Simulation summary

hexagonal CrFeAs (space group P$\bar{6}$2m, #189) by DFT (r2SCAN) → total magnetic moment per atom 0.38 μB/atom
monoclinic HgAuTe$_{2}$ (space group C2/m, #12) by r²SCAN+rVV10 → total magnetic moment per atom 0.00 μB/atom
tetragonal LiMnPt (space group P4/mmm, #123) by DFT (r2SCAN) → total magnetic moment per atom 0.00 μB/atom
YCoGe2 (space group Cmcm) by DFT (r2SCAN) → total magnetic moment per atom 0.00 μB/atom
cubic Fe$_{3}$Ga$_{3}$Ge$_{4}$ (space group Im$\bar{3}$m, #229) by DFT (r2SCAN) → total magnetic moment per atom 0.00 μB/atom
tetragonal GaAlV$_{4}$O$_{8}$ (space group I$\bar{4}$m2, #119) by r²SCAN+U → total magnetic moment per atom 0.00 μB/atom
monoclinic BeMnAlBO$_{6}$ (space group P2$_{1}$/c, #14) by r²SCANh → total magnetic moment per atom 0.00 μB/atom
LiCoBr2F (space group Amm2) by r²SCAN+U → total magnetic moment per atom 0.00 μB/atom
L21 Co$_{2}$TiSn by DFT (PBEsol) → total magnetic moment per atom 0.50 μB/atom [measured: saturation moment per atom 0.5275 μB]
InSb (space group Pmma) by r²SCAN+rVV10 → total magnetic moment per atom 0.00 μB/atom
tetragonal cobalt(IV) oxide (space group I$\bar{4}$2d, #122) by r²SCAN+U → total magnetic moment per atom 0.00 μB/atom
YAuF6 (space group Cmme) by DFT (r2SCAN) → total magnetic moment per atom 0.00 μB/atom
orthorhombic Ca$_{2}$Mn$_{2}$N$_{3}$H (space group Cmcm, #63) by DFT (r2SCAN) → total magnetic moment per atom 0.00 μB/atom
rhombohedral HfW$_{4}$C$_{5}$ (space group R3m, #160) by DFT (r2SCAN) → total magnetic moment per atom 0.00 μB/atom
SrInRhO4 (space group Pmn21) by DFT (r2SCAN) → total magnetic moment per atom 0.00 μB/atom
orthorhombic Ca$_{3}$Bi$_{2}$O (space group Cmcm, #63) by r²SCAN+rVV10 → total magnetic moment per atom 0.00 μB/atom
triclinic VSnAs$_{2}$ (space group P$\bar{1}$, #2) by r²SCAN+rVV10 → total magnetic moment per atom 0.00 μB/atom
Ba2AgO3 (space group Immm) by DFT (r2SCAN) → total magnetic moment per atom 0.00 μB/atom
orthorhombic Li$_{2}$CoN (space group Immm, #71) by DFT (r2SCAN) → total magnetic moment per atom 0.00 μB/atom
cubic PdTl$_{6}$Te$_{2}$ (space group Fm$\bar{3}$m, #225) by r²SCAN+rVV10 → total magnetic moment per atom 0.00 μB/atom
orthorhombic SrMg$_{2}$O$_{3}$ (space group Cmc2$_{1}$, #36) by DFT (r2SCAN) → total magnetic moment per atom 0.00 μB/atom
tetragonal AlNb$_{2}$O$_{6}$ (space group P4$_{2}$/mnm, #136) by DFT (r2SCAN) → total magnetic moment per atom 0.00 μB/atom
rock salt barium monoselenide (space group Fm$\bar{3}$m, #225) by DFT (r2SCAN) → total magnetic moment per atom 0.00 μB/atom
monoclinic Co$_{2}$ClF$_{3}$ (space group C2/m, #12) by r²SCAN+U+rVV10 → total magnetic moment per atom 0.00 μB/atom